First-principles data

Formula & Space group & Case & Theory & Remark & Result & experiment \\
\hline
TiAs & P6$_{3}$/mmc, #194 & biaxial ε$_{∥}$ = +2%, (0001) plane & PBE & - & a-axis length 3.724 angstrom; c-axis lattice parameter 11.88 angstrom; theoretical density 5.714 g cm⁻³; ⟨d$_{NN}$⟩ 2.587 angstrom; shortest As nearest-neighbour distance 2.560 angstrom; first-shell As bond distance (max.) 2.669 angstrom & unstrained TiAs (P63/mmc): a = 3.642, c = 12.092 Å (powder XRD) \\
Sn$_{2}$S$_{2}$SeTe & P3m1, #156 & biaxial ε$_{∥}$ = -1%, (0001) plane & PBE+D3(BJ) & - & a-axis length 3.753 angstrom; c-axis lattice parameter 12.26 angstrom; theoretical density 5.643 g cm⁻³; ⟨d$_{NN}$⟩ 2.695 angstrom; shortest S nearest-neighbour distance 2.609 angstrom; first-shell S bond distance (max.) 2.616 angstrom & - \\
LiBSTe & Pmm2 & - & PBEsol & - & a-axis length 3.121 angstrom; length of lattice vector b 4.117 angstrom; c-axis lattice parameter 5.801 angstrom; theoretical density 3.952 g cm⁻³; ⟨d$_{NN}$⟩ 2.153 angstrom & - \\
SrVN$_{2}$ & P2$_{1}$/c, #14 & - & r2SCAN & - & a-axis length 6.284 angstrom; length of lattice vector b 7.359 angstrom; c-axis lattice parameter 5.675 angstrom; theoretical density 4.608 g cm⁻³; ⟨d$_{NN}$⟩ 2.011 angstrom; lattice angle β of the conventional cell 113.8 deg & - \\
Ti$_{2}$V$_{2}$AlN$_{3}$ & P6$_{3}$mc, #186 & at 8 GPa & PBE & - & a-axis length 2.926 angstrom; c-axis lattice parameter 22.66 angstrom; theoretical density 5.271 g cm⁻³; ⟨d$_{NN}$⟩ 2.113 angstrom; shortest Ti nearest-neighbour distance 2.008 angstrom; first-shell Ti bond distance (max.) 2.109 angstrom & - \\
Pd$_{3}$Co$_{5}$Si$_{8}$ & Cm, #8 & uniaxial strain ∥ [100]: +1% & PBE & - & a-axis length 12.05 angstrom; length of lattice vector b 6.511 angstrom; c-axis lattice parameter 5.311 angstrom; theoretical density 6.684 g cm⁻³; ⟨d$_{NN}$⟩ 2.305 angstrom; shortest Si nearest-neighbour distance 2.239 angstrom & - \\
Sc$_{3}$In$_{2}$Al$_{3}$N$_{8}$ & Cm, #8 & - & PBE & - & a-axis length 9.812 angstrom; length of lattice vector b 4.481 angstrom; c-axis lattice parameter 8.875 angstrom; theoretical density 5.322 g cm⁻³; ⟨d$_{NN}$⟩ 2.093 angstrom; lattice angle β of the conventional cell 116.9 deg & - \\
Hf$_{3}$ZrO$_{8}$ & Pmm2, #25 & uniaxial strain ∥ [001]: -0.5% & LDA & - & a-axis length 3.538 angstrom; length of lattice vector b 7.076 angstrom; c-axis lattice parameter 5.060 angstrom; theoretical density 9.893 g cm⁻³; ⟨d$_{NN}$⟩ 2.057 angstrom; shortest Zr nearest-neighbour distance 2.070 angstrom & - \\
Co2AlBi & P21 & -1% uniaxial strain along [010] & PBE & - & a-axis length 4.924 angstrom; length of lattice vector b 4.915 angstrom; c-axis lattice parameter 5.003 angstrom; theoretical density 9.708 g cm⁻³; ⟨d$_{NN}$⟩ 2.480 angstrom; shortest Al nearest-neighbour distance 2.407 angstrom & - \\
InI & Cmcm, #63 & - & r2SCAN & - & a-axis length 4.880 angstrom; length of lattice vector b 12.89 angstrom; c-axis lattice parameter 4.817 angstrom; theoretical density 5.300 g cm⁻³; ⟨d$_{NN}$⟩ 3.222 angstrom & a = 4.763, b = 12.781, c = 4.909 Å (diffraction, on the paper's own axes), density 5.39 g/cm³ (orthorhombic, calculated from unit cell) \\
GaAlP$_{2}$ & P-4m2, #115 & - & PBEsol & - & a-axis length 3.860 angstrom; c-axis lattice parameter 10.89 angstrom; theoretical density 3.246 g cm⁻³; ⟨d$_{NN}$⟩ 2.361 angstrom & - \\
beta-Ge$_{3}$N$_{4}$ & P6$_{3}$/m, #176 & - & PBEsol & - & a-axis length 8.051 angstrom; c-axis lattice parameter 3.082 angstrom; theoretical density 5.258 g cm⁻³; ⟨d$_{NN}$⟩ 1.836 angstrom; shortest Ge nearest-neighbour distance 1.833 angstrom; first-shell Ge bond distance (max.) 1.848 angstrom & a = 8.028, c = 3.077 Å (β); Ge3N4 (rhombohedral, R-3): density 5.25 g/cm³ (pycnometry) \\
Rb$_{3}$FeCo$_{2}$F$_{9}$ & P6$_{3}$/mmc, #194 & - & PBE+U & - & a-axis length 6.062 angstrom; c-axis lattice parameter 14.65 angstrom & - \\
Rb$_{2}$LiFeF$_{6}$ & R-3m, #166 & - & PBE+U & - & a-axis length 5.984 angstrom; c-axis lattice parameter 29.21 angstrom & a = 5.88, c = 28.79 Å (12L elpasolite, Cs2NaCrF6 type) \\
AgNS$_{2}$ & Imm2, #44 & at 2 GPa & r2SCAN+D3(BJ) & - & a-axis length 2.748 angstrom; length of lattice vector b 9.273 angstrom; c-axis lattice parameter 5.208 angstrom; theoretical density 4.655 g cm⁻³; ⟨d$_{NN}$⟩ 1.769 angstrom; shortest Ag nearest-neighbour distance 2.125 angstrom & - \\
ZrPdS4 & P2/m & - & rVV10 & - & a-axis length 5.664 angstrom; length of lattice vector b 3.670 angstrom; c-axis lattice parameter 6.045 angstrom; theoretical density 4.308 g cm⁻³; ⟨d$_{NN}$⟩ 2.492 angstrom; lattice angle β of the conventional cell 91.91 deg & - \\
CrBr$_{2}$ & P-1, #2 & biaxial ε$_{∥}$ = +0.5%, (001) plane & PBE+D3(BJ) & - & a-axis length 3.586 angstrom; length of lattice vector b 3.908 angstrom; c-axis lattice parameter 6.172 angstrom; theoretical density 4.544 g cm⁻³; ⟨d$_{NN}$⟩ 2.519 angstrom; shortest Cr nearest-neighbour distance 2.519 angstrom & unstrained CrBr2 (monoclinic, C2/m): density 4.356 g/cm³ (directly observed density) \\
Mo$_{2}$Se$_{3}$Te & P3m1, #156 & uniaxial strain ∥ [11-20]: -1% & PBE+D3(BJ) & - & a-axis length 3.328 angstrom; c-axis lattice parameter 12.98 angstrom; theoretical density 7.463 g cm⁻³; ⟨d$_{NN}$⟩ 2.557 angstrom; shortest Se nearest-neighbour distance 2.523 angstrom; first-shell Se bond distance (max.) 2.542 angstrom & - \\
ordered Mg$_{0.5}$Zn$_{0.5}$Sn$_{0.5}$Ge$_{0.5}$O$_3$ & R3 & P = 6 GPa & PBEsol & - & a-axis length 5.108 angstrom; c-axis lattice parameter 13.66 angstrom; theoretical density 6.086 g cm⁻³; ⟨d$_{NN}$⟩ 1.938 angstrom; shortest Mg nearest-neighbour distance 2.033 angstrom; first-shell Mg bond distance (max.) 2.119 angstrom & - \\
In2AlNSb2 & I-4m2 & -3% biaxial strain in the (001) plane & PBEsol & - & a-axis length 3.998 angstrom; c-axis lattice parameter 18.82 angstrom; theoretical density 5.674 g cm⁻³; ⟨d$_{NN}$⟩ 2.428 angstrom; shortest Al nearest-neighbour distance 2.605 angstrom; first-shell Al bond distance (max.) 2.605 angstrom & - \\
HfZrGe$_{2}$O$_{8}$ & I-4, #82 & - & PBEsol & - & a-axis length 4.860 angstrom; c-axis lattice parameter 10.51 angstrom; theoretical density 7.264 g cm⁻³; ⟨d$_{NN}$⟩ 1.839 angstrom; shortest O nearest-neighbour distance 1.780 angstrom; first-shell O bond distance (max.) 1.781 angstrom & - \\
Li$_{2}$GaAlO$_{4}$ & Pc, #7 & - & PBEsol & - & a-axis length 4.954 angstrom; length of lattice vector b 6.331 angstrom; c-axis lattice parameter 5.333 angstrom; theoretical density 3.466 g cm⁻³; ⟨d$_{NN}$⟩ 1.841 angstrom; lattice angle β of the conventional cell 90.01 deg & - \\
C49-TiSi$_{2}$ & - & biaxial ε$_{∥}$ = +1.5%, (001) plane & PBEsol & - & a-axis length 3.570 angstrom; length of lattice vector b 13.55 angstrom; c-axis lattice parameter 3.529 angstrom; theoretical density 4.049 g cm⁻³; ⟨d$_{NN}$⟩ 2.494 angstrom; shortest Si nearest-neighbour distance 2.396 angstrom & TiSi2 (Cmcm): a = 3.55, b = 13.49, c = 3.55 Å (film, X-ray diffraction, on the paper's own axes); unstrained TiSi2 (C49, Cmcm): density 3.9 g/cm³ \\
Al2GeSiO7 & Cm & - & PBEsol & doubtful & a-axis length 6.353 angstrom & - \\
AlB3P4 & Amm2 & - & rVV10 & - & a-axis length 3.369 angstrom; length of lattice vector b 14.72 angstrom; c-axis lattice parameter 12.00 angstrom; theoretical density 2.046 g cm⁻³; ⟨d$_{NN}$⟩ 1.940 angstrom & - \\
Ru$_{3}$HgC & Pm-3m, #221 & - & PBE & - & a-axis length 4.101 angstrom; theoretical density 12.41 g cm⁻³; ⟨d$_{NN}$⟩ 2.221 angstrom; shortest C nearest-neighbour distance 2.051 angstrom; first-shell C bond distance (max.) 2.051 angstrom & - \\
ScInGa$_{2}$Al$_{2}$N$_{6}$ & Cm, #8 & biaxial ε$_{∥}$ = -0.5%, (100) plane & r2SCAN & - & a-axis length 11.98 angstrom; length of lattice vector b 3.254 angstrom; c-axis lattice parameter 7.732 angstrom; theoretical density 4.975 g cm⁻³; ⟨d$_{NN}$⟩ 1.942 angstrom; shortest Ga nearest-neighbour distance 1.909 angstrom & - \\
PtNiSi$_{2}$ & Pmc2$_{1}$, #26 & - & PBE & - & a-axis length 3.472 angstrom; length of lattice vector b 5.862 angstrom; c-axis lattice parameter 5.410 angstrom; theoretical density 9.349 g cm⁻³; ⟨d$_{NN}$⟩ 2.339 angstrom; shortest Pt nearest-neighbour distance 2.398 angstrom & - \\
TaMo2ReS8 & Pmm2 & -0.5% biaxial strain in the (010) plane & r2SCAN+D3(BJ) & - & a-axis length 3.220 angstrom; length of lattice vector b 11.97 angstrom; c-axis lattice parameter 5.530 angstrom; theoretical density 6.352 g cm⁻³; ⟨d$_{NN}$⟩ 2.398 angstrom; shortest S nearest-neighbour distance 2.378 angstrom & - \\
L12 Ni$_{3}$Mn & Pm-3m, #221 & - & PBEsol & - & a-axis length 3.504 angstrom; theoretical density 8.913 g cm⁻³; ⟨d$_{NN}$⟩ 2.478 angstrom & a = 3.59 Å (295 K) \\
Si$_{3}$GeN$_{4}$SeO & P1, #1 & P1 ordering, 46% unlike pairs & PBEsol & - & a-axis length 4.894 angstrom; length of lattice vector b 5.532 angstrom; c-axis lattice parameter 5.558 angstrom; theoretical density 3.916 g cm⁻³; ⟨d$_{NN}$⟩ 1.770 angstrom & - \\
ZrSe2 & Pca21 & - & PBE+D3(BJ) & - & a-axis length 6.690 angstrom; length of lattice vector b 6.340 angstrom; c-axis lattice parameter 6.384 angstrom; theoretical density 6.112 g cm⁻³; ⟨d$_{NN}$⟩ 2.640 angstrom; minimum distance from Zr to any other atom 2.588 angstrom & ZrSe2 (P-3m1): density 5.47 g/cm³ \\